Computed values

At the r2SCAN level, Sc2In2S in R-3m, #166 shows a softest optical mode frequency at q = 0 (negative if unstable) of 51.06 cm^-1. According to PET-OMat-S+D3(BJ) (machine-learned potential), Bi2S2Se in Immm has a volume per atom of 29.3 Å^3/atom. At the PBEsol level, Ga4P2AsSb in I-42m, #121 shows a volume per atom of 22.6 Å^3/atom. At the r2SCAN level, KNaIn2I2Br2 in P2/m, #10 (remark: doubtful: the cell and its end members may not have kept one structure) shows a KNaIn2I4–KNaIn2Br4 mixing energy (P2/m endmembers as reference) of 10.42 meV atom⁻¹. According to N12, tantalum(IV) selenide (TaSe2) in R-3m, #166 (-1.5% uniaxial strain along [11-20]) has a calculated band gap of 0.00 eV. Measurements on unstrained TaSe2 (P63/mmc) find a band gap of 0 eV (a metal, no gap). At the HSE06 level, Y8Si5C in I-4, #82 (+2.4% biaxial strain in the (001) plane) shows a volume per atom of 24.1 Å^3/atom. According to PBEsol, C3Si5 in R3m has a volume per atom of 11.9 Å^3/atom. At the PBEsol level, NaLiZnTe2 in P3m1, #156 shows a softest optical mode frequency at q = 0 (negative if unstable) of 51.49 cm^-1. According to SevenNet-0 (machine-learned potential), BaAu2GaGe in I-4m2 has a volume per atom of 24.1 Å^3/atom. According to r2SCAN, niobia (Nb2O5) in C2/m, #12 (remark: doubtful: a label or description may not fit the structure that was computed) has a calculated minimum direct band gap of 3.124 eV. When Nb2O5 (orthorhombic, Pbam) is measured, the band gap is 3.5 eV. At the DD-RSH-CAM level, Mo4Sn3PbO16 in R3, #146 shows a calculated band gap of 5.43 eV. At the HISS level, La6BiSe12 in R-3, #148 shows a volume per atom of 31.2 Å^3/atom. According to LMBJ, Ba2CaSe3 in P-3m1, #164 has a reciprocal of the direction-averaged inverse hole effective mass of 0.654 mₑ. At the WC level, CsAg2Br3 in Immm, #71 shows a volume per atom of 31.0 Å^3/atom. At the SG4 level, CsRbLi2S2 in P4mm, #99 shows a c13 of 13.96 GPa, a c33 of 25.29 GPa, a c44 of 12.72 GPa, a Poisson's ratio νH in the Hill approximation of 0.219, a longitudinal wave velocity of the polycrystalline aggregate of 3.486 km/s and a vt (polycrystal) of 2.092 km/s. At the PET-OMat-S (machine-learned potential) level, GaInAsN in P3m1, #156 shows a softest optical mode frequency at q = 0 (negative if unstable) of 15.30 cm^-1.